formula & space group & theory & remark & calculated energy gap [eV] & experiment \\
\hline
monoclinic BaCaFe$_4$O$_7$ & No. 9 & r²SCAN+U & - & 1.70 & - \\
rhombohedral CoGe(BO$_3$)$_2$ & No. 148 & r²SCAN+U & - & 3.82 & - \\
NaSr2IO6 & P21/c & r²SCAN & - & 3.59 & - \\
monoclinic Ba$_2$NbF$_8$ & No. 8 & r²SCAN & - & 0.75 & - \\
monoclinic Ag$_2$SiSe$_3$ & No. 9 & r²SCAN+rVV10 & - & 1.47 & - \\
tetragonal BaNdMn$_2$O$_5$ & No. 123 & r²SCAN & 4f levels left out & 0.00 & - \\
Ag(NO3)2 & C2/c & r²SCAN+rVV10 & - & 0.28 & - \\
orthorhombic KFeF$_3$ (potassium trifluoroferrate(II)) & No. 65 & r²SCAN+U & - & 3.23 & - \\
orthorhombic InAlO$_3$ & No. 62 & r²SCAN & - & 3.21 & - \\
CsYbS2 & R-3m & r²SCAN+rVV10 & - & 0.00 & - \\
trigonal BaTa$_2$O$_6$ (barium metatantalate) & No. 162 & r²SCAN & - & 4.86 & BaTa2O6 (orthorhombic): band gap 4.1 eV \\
tetragonal Ba$_3$Fe$_2$O$_5$Te & No. 123 & r²SCAN & - & 0.52 & - \\
NiCrTiS4 & Imma & r²SCAN & - & 0.00 & - \\
trigonal K$_3$U$_2$ZrO$_9$ & No. 156 & r²SCAN+U & - & 1.41 & - \\
rhombohedral BaIr$_2$O$_6$ & No. 146 & r²SCAN & - & 0.00 & - \\
CaB2S4 & Cccm & r²SCAN & - & 2.50 & - \\
ThCr2Si2-type LaCo$_2$P$_2$ & - & r²SCAN & - & 0.00 & band gap 0 eV (a metal, no gap) \\
tetragonal SrRh$_2$P$_2$ & No. 139 & r²SCAN & - & 0.00 & - \\
monoclinic KCr$_5$S$_8$ & No. 12 & r²SCAN & - & 1.07 & - \\
rhombohedral UN (uranium(III) nitride) & No. 166 & r²SCAN & - & 0.00 & UN (Fm-3m): band gap 0 eV (a metal, no gap) \\
Sr3MnTa2O9 & P-3m1 & r²SCAN+U & - & 1.99 & - \\
monoclinic KLiSi$_2$O$_5$ & No. 4 & r²SCAN & - & 5.55 & - \\
L12 titanium trialuminide & - & r²SCAN & - & 0.00 & TiAl3 (phase not stated): band gap 0 eV (metallic, no gap) \\
orthorhombic La$_2$SnO$_2$S$_3$ & No. 62 & r²SCAN & - & 2.14 & - \\